GeS2 in P6222
functional: HSE06@PBE
calculated smallest direct gap: 1.956 eV

KCoO2 in I-4
functional: PBEsol+U
remark: doubtful
hole mass (harmonic mean over directions): 3.784 m_e

InGaAlP3 in Imm2, +1.5% (001) biaxial strain
functional: PBE+D3(BJ)
mean electron effective mass: 0.12 m_e

Ta2CS in Amm2, +0.8% (001) biaxial strain
functional: DFT-PBEsol
calculated band gap: 0.0 eV

L12 Nb3Si
functional: DFT-PBEsol
lowest optical phonon at the zone centre (negative if imaginary): 206.2 cm⁻¹

In4Al2P5Sb in Pm, -4.5% uniaxial strain along [001]
functional: SCAN
hole mass (harmonic mean over directions): 0.223 m_e

hexagonal close-packed Ir
functional: DFT-PBEsol
bulk modulus: 388 GPa
measured: Ir (fcc, Fm-3m): bulk modulus = 339 GPa (high-pressure powder XRD)

InAl2AsSb2 in Cm
functional: DFT-PBE
volume: 30 Å³/atom